Computed values

Compound & Space group & Method & Remark & Theoretical direct band gap [eV] & lab value \\
\hline
Ga$_2$ZnTe$_4$ & I$\bar{4}$2m & HSE06 hybrid DFT & - & 1.32 & Ga2ZnTe4 (defect chalcopyrite, I-4): band gap 1.35 eV (298 K, structure assignment uncertain) \\
Tl2(C3H6)(B12H12) & R3 & r2SCAN+rVV10 & - & 5.09 & - \\
Ga$_2$Sb$_2$Te$_5$ & P3m1 & HSE06 hybrid DFT & - & 0.70 & - \\
GeTe & Cmc2$_1$ & HSE06 hybrid DFT & - & 1.30 & - \\
In$_2$ZnSe$_4$ & Amm2 & HSE06 hybrid DFT & - & 1.02 & In2ZnSe4 (alloy, I-42m): smallest direct gap 1.82 eV \\
GaSbO$_4$ & Cmmm & HSE06 hybrid DFT & - & 3.12 & - \\
AgNaSe & Pnma & HSE06 hybrid DFT & - & 0.81 & - \\
monoclinic Li2CuTaO4 & C2/m, #12 & HSE06 hybrid DFT & - & 3.21 & - \\
ordered K$_{2.5}$Li$_{0.5}$Sb & P6$_3$/mmc & r2SCAN meta-GGA & - & 0.87 & - \\
Na3Sc(BO3)2 & P21/c & r2SCAN meta-GGA & - & 4.44 & - \\
CsGaSiTe4 & I-4 & r2SCAN meta-GGA & - & 1.41 & - \\
lanarkite (Pb$_2$O$_5$S) & - & r2SCAN meta-GGA & - & 3.71 & - \\
BeB$_2$CN$_4$ & Cm & HSE06 hybrid DFT & - & 5.02 & - \\
CdBaSbH & P4/nmm & HSE06 hybrid DFT & - & 0.37 & - \\
DyOCl & R-3m & HSE06 hybrid DFT & 4f levels left out & 6.30 & - \\
Na2CO3 & C2/c & HSE06 hybrid DFT & - & 5.64 & - \\